DFT results

When trigonal ordered ZnSe₀.₅Te₀.₅ (P3m1, trigonal) is calculated with r2SCAN+D3(BJ), the theoretical minimum direct energy gap is 0.930 eV. Experimentally, ZnSe0.5Te0.5 (alloy, F-43m) has a band gap of 2.12 eV.
When orthorhombic Hf₂LaKO₆ (Amm2, orthorhombic) is calculated with HSE06@PBE, the theoretical minimum direct energy gap is 5.878 eV.
When a sheet of MoSe2 (-0.5% biaxial strain in its plane) is calculated with HSE06@PBE, the theoretical minimum direct energy gap is 1.992 eV.
When cubic NaH (Fm3̄m, cubic) (+2.4% uniaxial strain along [001]) is calculated with DFT (PBEsol), the theoretical minimum direct energy gap is 4.486 eV.
We ran PW91 on cubic TiZrBa₂O₆ (Fm3̄m, cubic) and found that its theoretical minimum direct energy gap is 2.312 eV.
When orthorhombic HfBi₂PbO₆ (Pmm2, orthorhombic) is calculated with PBEsol+U, the theoretical minimum direct energy gap is 1.056 eV.
We ran r2SCAN meta-GGA on hexagonal GaInSc₂O₆ (P6̄m2, hexagonal) and found that its theoretical minimum direct energy gap is 3.164 eV.
We ran PBE0@PBE on KNO2 (Cm) and found that its theoretical minimum direct energy gap is 5.394 eV.
When tetragonal Zr₂AgInO₆ (I4̄2m, tetragonal) (on the lattice of InAgTi2O6) is calculated with DFT (PBE), the theoretical minimum direct energy gap is 1.660 eV.
When tetragonal Ti₂ZrHfO₈ (P422, tetragonal) is calculated with revTPSS, the theoretical minimum direct energy gap is 3.160 eV.
We ran r2SCANh on zinc-blende AlN and found that its theoretical minimum direct energy gap is 5.498 eV. Experiment gives AlN (F-43m) a smallest direct gap of 5.93 eV (film, spectroscopic ellipsometry).
We ran HSE06@PBE on Hf3SnO8 (P-4m2) and found that its theoretical minimum direct energy gap is 4.254 eV.
When trigonal AlGaInN₃ (P3m1, trigonal) is calculated with DFT (PBEsol), the theoretical minimum direct energy gap is 0.723 eV.
We ran AM05 on 2H-MnBaO₃ (P6₃/mmc, hexagonal) (spins alternating (0001) planes) and found that its theoretical minimum direct energy gap is 1.764 eV.
When tetragonal ZrAl₂CaO₆ (P4/mmm, tetragonal) is calculated with HSE06@PBE, the theoretical minimum direct energy gap is 4.432 eV.
We ran HSE06 hybrid DFT on pyrite-type RuSe₂ and found that its theoretical minimum direct energy gap is 1.236 eV.
When hexagonal BN (+2.4% biaxial strain in the (0001) plane, other dimensions held) is calculated with GW (G₀W₀@PBE), the theoretical minimum direct energy gap is 4.905 eV. In experiments on BN (hexagonal layered, P63/mmc), the smallest direct gap is 6.36 eV (film, 300 K, photocurrent excitation spectroscopy).
We ran HSE06@PBE on Y2InGaO6 (P-6m2) (+1% biaxial strain in the (0001) plane) and found that its theoretical minimum direct energy gap is 4.213 eV.
When wolframite-type TaScO₄ is calculated with PBE0, the theoretical minimum direct energy gap is 6.481 eV.
When zinc-blende GaP (F-43m) (+2.4% biaxial strain in the (001) plane) is calculated with GLLB-SC, the theoretical minimum direct energy gap is 2.220 eV. Measurements on unstrained GaP (sphalerite, F-43m) find a smallest direct gap of 2.9 eV.
We ran GW (G₀W₀@PBEsol) on cubic TiSrO₃ (on the lattice of BaTiO3) and found that its theoretical minimum direct energy gap is 3.577 eV. Experiment gives unstrained TiSrO3 (cubic perovskite, Pm-3m) a smallest direct gap of 3.75 eV (Γ-Γ).
When rhombohedral Zn₂CdMgO₄ (R3m, rhombohedral) is calculated with DFT (PBE), the theoretical minimum direct energy gap is 0.531 eV.
We ran HSE03 on orthorhombic CsNC (Amm2, orthorhombic) and found that its theoretical minimum direct energy gap is 6.498 eV.
We ran HSE06@PBE on beta-Si₃N₄ (at 4 GPa) and found that its theoretical minimum direct energy gap is 6.029 eV. Experiment gives Si3N4 (cubic spinel, Fd-3m) at ambient pressure a band gap of 4.8 eV (powder, soft X-ray absorption and emission spectroscopy).
When Ga2TeSe (P3m1) is calculated with r2SCAN+D3(BJ), the theoretical minimum direct energy gap is 0.716 eV. In experiments on GaTe0.5Se0.5 (alloy, monoclinic, C2/m), the band gap is 1.8 eV (nanostructure, photoluminescence).
We ran HSE06 hybrid DFT on monoclinic ordered Ge₂.₅Sn₀.₅N₄ (Pm, monoclinic) (+1% biaxial strain in the (100) plane) and found that its theoretical minimum direct energy gap is 2.617 eV.
We ran r2SCAN meta-GGA on monoclinic LaBrCl₂ (Pm, monoclinic) (+3% uniaxial strain along [100], other dimensions held) and found that its theoretical minimum direct energy gap is 4.138 eV.
We ran HSE06 hybrid DFT on rock-salt RbBr and found that its theoretical minimum direct energy gap is 5.413 eV. Measurements on RbBr (Fm-3m) find a band gap of 7.4 eV (rocksalt).
When triclinic TaYBr₂Cl₆ (P1, triclinic) is calculated with DFT-LDA, the theoretical minimum direct energy gap is 1.629 eV.
We ran DFT (PBE) on tetragonal NbTaNa₂O₆ (P4/mmm, tetragonal) (-4.5% uniaxial strain along [100]) and found that its theoretical minimum direct energy gap is 2.153 eV.
We ran DFT (PBE) on hexagonal Zn₃Cs₂N₂Se (P6/mmm, hexagonal) (at 1.5 GPa) and found that its theoretical minimum direct energy gap is 0.499 eV.
When Mo2S3Se (P3m1) (+3% biaxial strain in the (0001) plane) is calculated with LAK, the theoretical minimum direct energy gap is 1.078 eV.